| Compound | Space group | System | Functional | Remark | Result | measured |
|---|---|---|---|---|---|---|
| TaNSe | P4/nmm, No. 129 | - | DFT-r2SCAN | - | density of states within about 0.4 eV of the Fermi energy 0.075 states/eV per atom; Hill shear modulus 66.09 GPa; VRH-averaged elastic modulus E 177.6 GPa; stiffness matrix element C11 290.3 GPa; stiffness matrix element C12 194.4 GPa; stiffness matrix element C13 134.5 GPa | - |
| Zn3SeTe2 | C222 | - | Stillinger-Weber (force field) | - | volume 26.5 A^3/atom | - |
| beta-zirconium chloronitride | - | - | DFT (LDA) | - | calculated widest band gap in the vicinity of the Fermi level 1.667 eV; calculated E_gap (HOMO-LUMO) 1.667 eV | band gap = 2.5 eV |
| HfC | - | (110) film, about 14 Å thick | DFT-PBE | - | electron work function 3.52 eV | - |
| Zr6CN5 | P2/m | - | DFT-PBEsol | - | a 5.607 Å; unit-cell edge length b 3.233 Å; unit-cell edge length c 7.908 Å | - |
| CdI2-type hafnium(IV) sulfide | - | nanosheet, 5 layers | vdW-DF2 | - | ionization energy 6.67 eV | - |
| Cd3HgS2Se2 | Cm, No. 8 | - | PET-OMAD-S+D3(BJ) (machine-learned potential) | - | incompressibility 59 GPa | - |
| WS2 | P63/mmc | sheet, 1 layer | DFT-PBE | doubtful: it includes the strain energy of another functional's geometry | enthalpy of formation -0.84 eV per atom | - |
| MgHg2Te3 | I-4m2, No. 119 | - | r²SCAN+rVV10 | - | hole conductivity effective mass (directional harmonic mean) 0.124 mₑ | - |
| hexagonal Laves phase ScRu2 | - | Hf_Sc, 25% Hf | DFT-PBE | - | a 5.132 Å; unit-cell edge length c 8.616 Å; mean distance between the dopant and its 16 nearest neighbours 3.068 Å; relative change in volume per atom -0.126 % | - |
| Cd2HgS2Se(010) surface | Cm, No. 8 | 4.1 Å film | DFT-r2SCAN | - | ionization energy 5.97 eV | - |
| NbAlN2(11-20) surface | P-3m1, No. 164 | 7.2 Å film | DFT-r2SCAN | - | density of states within about 0.2 eV of the Fermi energy 0.292 states/eV per atom | - |